Computed values

Task: estimate the DFT (r2SCAN) result for IrCo3Si2P2 (space group P21).
Answer: bulk modulus K 213 GPa

Q: What does DFT (r2SCAN) give for CeAl2 (space group I41/amd)?
A: The average volume per atom is 24.6 Å³ per atom.
In experiments on CeAl2 (Fd-3m), the volume is 21.74 Å³/atom (diffraction).

Q: What does a learned potential, harmonic, on a structure that the potential relaxed and DFT didn't give for Ba23HgSb8(BO3)8 (space group P3m1)?
A: The minimum optical mode frequency at Γ from a machine-learning force field (MLFF, imaginary modes negative) is 42 cm-1, the ω_max(Γ) (MLIP, no LO-TO splitting) is 1289 cm-1, the minimum phonon frequency over cell-doubling q-points with a machine-learned interatomic potential (negative values denote imaginary frequencies) is 23 cm-1, the MLIP minimum phonon frequency ω_min (negative if imaginary, otherwise 0) is 0 cm-1, the upper limit of the phonon spectrum predicted by an ML potential is 1290 cm-1 and the average vibrational frequency calculated with a machine-learned force field is 317 cm-1.

Task: estimate the r2SCAN+U result for Mg2Y2O5 (space group Pnnm).
Answer: calculated band gap 4.41 eV

Q: What does hybrid DFT (HSE06) give for MgRaGe (space group P4/nmm)?
A: The calculated band gap is 0.00 eV.

Q: What does r2SCAN+rVV10 give for Li2CdGeSe4 (space group I-42m)?
A: The total magnetic moment per atom is 0.00 Bohr magnetons per atom.

Task: estimate the r2SCAN+U+rVV10 result for Cu3Rb2O4 (space group R-3m).
Answer: crystallographic density D_x 4.84 g/cm3

Task: estimate the DFT (r2SCAN) result for Mg5Lu2O8 (space group I4/mmm).
Answer: shear elastic modulus 113 GPa and modulus of elasticity in tension 273 GPa